Simulation summary

- epsilon-indium monoselenide (P-6m2), sheet, 2-layer: LDA theoretical smallest direct gap 0.962 eV; vs observed: InSe (P-6m2): optical gap 1.9 eV (film, 2 layers, 300 K, photoluminescence)
- Al2In3N2P3(010) surface (Imm2), 5.8-Å-thick slab: r2SCAN+rVV10 theoretical smallest direct gap 0.485 eV